{"formula": "C6H8Cl6Cu2N4", "sg": "#2", "case": "(001)-plane biaxial strain: -0.8%", "xc": "DFT-LDA", "remark": "not the ground state", "magnetic moment [μB/atom]": 0.01}
{"formula": "LaFeO3", "sg": "#74", "case": "(001)-plane biaxial strain: -1.6%", "xc": "HSE06 hybrid DFT", "magnetic moment [μB/atom]": 1.00, "expt.": "unstrained LaFeO3 (orthorhombic perovskite, Pnma): saturation moment per atom 0.0088 μB (single crystal, in a saturating field, weak ferromagnetic moment of canted antiferromagnet, bulk)"}
{"formula": "Al5CoPd3Pt", "sg": "#25", "xc": "DFT (PBEsol)", "magnetic moment [μB/atom]": 0.04}
{"formula": "MnCo2Ge", "sg": "#225", "case": "+3% (001) biaxial strain, out-of-plane dimension fixed", "xc": "DFT-LDA", "magnetic moment [μB/atom]": 1.25, "expt.": "unstrained MnCo2Ge (Fm-3m): saturation moment per atom 1.28 μB"}
{"formula": "MnGe4S5", "sg": "#79", "case": "FM spin arrangement", "xc": "HSE06 hybrid DFT", "magnetic moment [μB/atom]": 0.50}
{"formula": "VSnSe3Te", "sg": "Pm", "xc": "r2SCAN+D3(BJ)", "magnetic moment [μB/atom]": 0.23}
{"formula": "MgRuO4", "sg": "#141", "xc": "DFT (PBEsol)", "magnetic moment [μB/atom]": 0.00}
{"formula": "Zr3CrAl2C2", "sg": "#156", "xc": "DFT (PBEsol)", "magnetic moment [μB/atom]": 0.14}
{"formula": "MoFeIrGe", "sg": "#216", "xc": "OFR2", "remark": "not the ground state", "magnetic moment [μB/atom]": 0.68}
{"formula": "Mg2MnCdSeTe3", "sg": "#6", "case": "same cell size and shape as Mg2CdHgSeTe3", "xc": "EV93", "magnetic moment [μB/atom]": 0.63}
{"formula": "TiIrCo4", "sg": "#216", "xc": "DFT (PBEsol)", "magnetic moment [μB/atom]": 0.98}
{"formula": "GdNaS2", "sg": "R-3m", "xc": "r2SCAN meta-GGA", "magnetic moment [μB/atom]": 1.75, "expt.": "saturation moment per atom 1.8 μB (powder, 0.5 K, SQUID magnetometry)"}
{"formula": "Ta2Cr2AlC3", "sg": "P63/mmc", "case": "+1% biaxial strain in the (0001) plane", "xc": "DFT-LDA", "magnetic moment [μB/atom]": 0.12}
{"formula": "Fe2PdPtTe8", "sg": "#12", "xc": "DFT (PBEsol)", "magnetic moment [μB/atom]": 0.15}
{"formula": "CrAu2", "sg": "#139", "case": "uniaxial strain ∥ [001]: +2.4%, transverse dimensions constant", "xc": "HSE06 hybrid DFT", "magnetic moment [μB/atom]": 0.00}
{"formula": "Mn3N", "sg": "#182", "xc": "HSE06 hybrid DFT", "magnetic moment [μB/atom]": 2.50}